Crystal, Symmetry, System, Method, Remark, Result, measured
InGa7P5As3, No. 8, +1% axial strain in the [010] direction, GFN1-xTB (tight binding), -, elastic strain energy 0.642 meV atom⁻¹; applied uniaxial stress (σ > 0 for tension) 0.890 GPa, -
HfGe2SiO8, P3, +1.2% biaxial strain in the (0001) plane, GGA-PBE, -, lattice strain Δd/d0 of the (0001) planes -0.353 %, -
Ga3PAsSb, No. 156, -, PET-OMAD-S (machine-learned potential), without LO-TO splitting, highest phonon wavenumber at q = 0 (without LO–TO splitting) 346 cm⁻¹, -
cubic perovskite potassium manganese trifluoride, No. 221, -, r2SCAN meta-GGA, not the ground state, magnetic moment 1.0 μ_B/atom, -
cesium hexafluorostannate, No. 164, -, DFT-LDA, -, cell volume per atom 17 Å³ per atom, -
PtPdSe2S2, -, nanosheet, GGA-PBEsol, -, VBM depth below vacuum 5.5 eV, -
hafnia, No. 29, -0.8% axial strain in the [010] direction, HSE06@PBE, -, calculated Eg^dir 6.570 eV, "unstrained HfO2 (monoclinic, P21/c): smallest direct gap = 5.61 eV (powder, 300 K, diffuse reflectance)"
CsPbFBr2, P4/mmm, "-2.25% uniaxial strain along [110], other dimensions held", rev-vdW-DF2, -, hole eff. mass (directional harmonic avg.) 0.207 mₑ; elastic strain energy 1.978 meV atom⁻¹; applied uniaxial stress (σ > 0 for tension) -0.798 GPa, -
In5AlP6, No. 115, +2.4% axial strain in the [001] direction, GFN1-xTB (tight binding), -, elastic strain energy 2.170 meV atom⁻¹; applied uniaxial stress (σ > 0 for tension) 1.160 GPa, -
scandium monotelluride, No. 194, -, DFT-LDA, -, cell volume per atom 24 Å³ per atom, "volume = 24.71 Å³/atom (293 K, diffraction)"
LAO, No. 74, +2.4% equibiaxial strain in (001), GGA-PBEsol, doubtful, hole eff. mass (directional harmonic avg.) 1.687 mₑ, -
β-Nb2N, P-31m, -, PET-OMat-S (machine-learned potential), -, cell volume per atom 14 Å³ per atom, -
ScBi2FeO6, No. 146, -1.2% axial strain in the [0001] direction, GGA-PBEsol, doubtful, electron effective mass m* 3.48 mₑ, -
Zr3S2Se4, No. 12, -, r²SCAN+D3(BJ)-ATM, doubtful, electron effective mass m* 0.58 mₑ, -
HgZnSeTe, No. 160, +2.4% equibiaxial strain in (0001), GGA-PBE, -, lowest optical-branch frequency at the BZ center (negative for an imaginary mode) 29.23 cm⁻¹, -
Sc3TaO7, C2221, -, GGA-PBEsol, doubtful, hole eff. mass (directional harmonic avg.) 1.951 mₑ, -
matlockite-type BaFCl, -, +0.5% axial strain in the [110] direction, PET-OMAD-S (machine-learned potential), -, elastic strain energy 0.079 meV atom⁻¹; applied uniaxial stress (σ > 0 for tension) 0.236 GPa, -
SiO2, P6222, -, PET-MAD-S 1.6 (machine-learned potential), -, total energy with respect to the P6322 structure -0.50 meV atom⁻¹, -
CuSnO2, No. 99, -, PBE+D3(BJ), -, electronic density of states near the Fermi level (within about 0.2 eV) 0.434 states/eV per atom; mean magnitude of the group velocity on the Fermi surface 3.304 10⁵ m/s, -
AlInP2, No. 156, -, PET-OMAD-S (machine-learned potential), -, ΔHf -0.2 eV atom⁻¹, -
KNaMnF4, No. 107, -, PBE0, -, calculated bandgap energy 5.0 eV, -
FeMnNi, No. 156, -, SCAN, doubtful: it includes the strain energy of another functional's geometry, ΔHf 0.4 eV atom⁻¹, -
bismuth(III) telluride, No. 166, -, r²SCAN+rVV10, -, calculated Eg^dir 0.456 eV, smallest direct gap = 0.18 eV
scandium orthophosphate, No. 82, -, GGA-PBEsol, -, bulk modulus 58 GPa, -
bismuth oxyselenide, No. 139, -2.4% axial strain in the [001] direction, GGA-PBEsol, -, elastic strain energy 3.865 meV atom⁻¹; applied uniaxial stress (σ > 0 for tension) -2.692 GPa, -
TlBiO3, No. 57, -, HSE06 hybrid DFT, "doubtful: the step to a band edge, which was taken from another method's bands, may not hold here", calculated bandgap energy 0.8 eV, -
BaSrZr2O6, No. 225, -, GGA-PBEsol, -, electron effective mass m* 0.49 mₑ, -
Sn4S7Se, No. 160, +1.5% axial strain in the [1-100] direction, GGA-PBE, doubtful, hole eff. mass (directional harmonic avg.) 0.952 mₑ, -
TiSnS2Se2, C2/m, +1% uniaxial strain along [010], vdW-DF, -, electronic density of states near the Fermi level (within about 0.2 eV) 0.317 states/eV per atom; elastic strain energy 0.608 meV atom⁻¹; applied uniaxial stress (σ > 0 for tension) 0.723 GPa, -
PbMgSeTe, P3m1, -, GGA-PBE, -, hole eff. mass (directional harmonic avg.) 0.509 mₑ, -
gallium niobate, No. 65, -, MACE-MPA-0 (machine-learned potential), without LO-TO splitting, highest phonon wavenumber at q = 0 (without LO–TO splitting) 760 cm⁻¹, -
SbScSeTe2, No. 160, -, PBE+D3(BJ), -, calculated bandgap energy 0.0 eV, -